Calculated properties

## monoclinic Cu2SiS3 in Cc
HSE06 results
heat of formation: -0.58 eV atom⁻¹

## Zr2N2Se in P63/mmc, +1% biaxial strain in the (0001) plane, other dimensions held
PET-OMAD-S+D3(BJ) (machine-learned potential) results
remark: without LO-TO splitting
top zone-centre optical mode: 635 cm^-1

## Ta3NbN2 in P3m1
PBEsol results
lowest optical-branch frequency at the BZ center (negative for an imaginary mode): 65.56 cm^-1
ρab (phonon-limited, 300 K): 16.66 μΩ-cm
e-ph resistivity at 300 K (I ∥ c): 12.43 μΩ-cm
electron-phonon coupling constant λ: 0.527
electron mean free path at 300 K: 7.055 nm

## BaTa2O6 (barium metatantalate) in P4/mmm
WC results
remark: doubtful: it includes the strain energy of another functional's geometry
heat of formation: -3.01 eV atom⁻¹

## zinc-blende BP in F-43m, -3% biaxial strain in the (110) plane, other dimensions held
PBEsol results
E(ε) − E(0): 32.71 meV/atom
average in-plane normal stress (+ tensile, − compressive): -15.42 GPa

## Ag2CdGeTe4 in I-42m, on the lattice of Ag2CdSiTe4
HSE06 results
calculated minimum direct energy gap: 0.575 eV

## Mg5CaP4 in P-3m1
rSCAN results
mean atomic volume: 20.3 A^3/atom

## Mg2AgBO4 in I-42m
PET-OMat-S (machine-learned potential) results
lowest optical-branch frequency at the BZ center (negative for an imaginary mode): 93.96 cm^-1

## BaSeI in Immm
PBEsol+D3 results
remark: doubtful
electron band mass: 0.93 m_0

## MgAg2SnTe4 in I-42m
r2SCAN results
calculated minimum direct energy gap: 0.399 eV

## AgZn2Ga in R3m, +2.25% shear strain between [1-100] and [11-20]
r2SCAN results
avg. NN distance rNN: 2.714 angstrom
shortest Ag–neighbor distance in the first coordination shell: 2.724 angstrom
longest Ag–neighbour distance in the first coordination sphere: 2.947 angstrom

## TlLi2PO4 in I-42m, uniaxially strained by -0.5% along [100]
HSE06 results
mean atomic volume: 12.6 A^3/atom

## ordered ScSe0.5S0.5 in P6_3/mmc
r2SCAN results
intrinsic resistivity at 300 K: 43.1 μΩ-cm

## ordered Sn0.5Ge0.5P in I-42d
LDA results
remark: doubtful: it includes the strain energy of another functional's geometry
heat of formation: 0.15 eV atom⁻¹

## ordered ScCuSTe0.5Se0.5 in Cm
PBEsol results
lowest optical-branch frequency at the BZ center (negative for an imaginary mode): 70.06 cm^-1

## In5AlAs6 in P-31m
r2SCAN results
mean atomic volume: 22.5 A^3/atom

## BaPdGe3 in Fmm2
PBEsol results
unit-cell parameter a: 6.411 angstrom
length of lattice vector b: 6.420 angstrom
lattice parameter c: 10.27 angstrom
theoretical density: 7.255 g/cm^3
avg. NN distance rNN: 2.694 angstrom
Ba–neighbour distance averaged over the 17 closest atoms: 3.453 angstrom

## ZnSe (zinc(II) selenide), uniaxially strained by -0.5% along [110]
Stillinger-Weber (force field) results
mean atomic volume: 22.7 A^3/atom
observed: unstrained ZnSe (F-43m): volume 22.55 Å³/atom (diffraction)

## Sr3Bi2O8 in R-3m
r²SCAN+D3(BJ)-ATM results
mean atomic volume: 16.7 A^3/atom

## Hf2GaO in P63/mmc
HSE06 results
calculated VBM–CBM gap: 0.00 eV

## AlSiTe3 in C2/m, biaxially strained by +1% in the (001) plane
GW (G0W0 from HSE06) results
calculated VBM–CBM gap: 1.91 eV

## KCuC2 in C2/m
HSE06 results
calculated VBM–CBM gap: 2.86 eV

## Ca8SnGeP2 in I4/mmm, at 3 GPa
r2SCAN results
lowest optical-branch frequency at the BZ center (negative for an imaginary mode): 79.56 cm^-1

## InGa4P4Sb in R3m
PET-MAD-S 1.6 (machine-learned potential) results
heat of formation: -0.39 eV atom⁻¹

## ZrTa2Si2 in P4/mbm
PBEsol results
B0: 194 GPa

## Ba2TeH2 in P-3m1, at 8 gigapascals
LDA results
mean atomic volume: 23.6 A^3/atom

## NiPdNbTa in P4mm
PBEsol results
intrinsic resistivity at 300 K: 21.9 μΩ-cm

## CsLiTe in P-6m2
LDA results
remark: doubtful
directionally averaged hole effective mass (harmonic mean): 0.843 m_0

## HgSbO2I in P2_1/m
HSE06 results
remark: doubtful: it relaxed to a cell whose proportions differ from the given one's by over 8%
calculated VBM–CBM gap: 2.75 eV

## AuNCO in Cmcm
r²SCAN+D3(BJ) results
electron band mass: 0.84 m_0

## AgNiNb in P6_3/mmc
rVV10 results
density of states within about 0.2 eV of the Fermi energy: 0.925 states/eV per atom

## Rb2As2Cl3F5 in P1
WC results
remark: doubtful
directionally averaged hole effective mass (harmonic mean): 6.041 m_0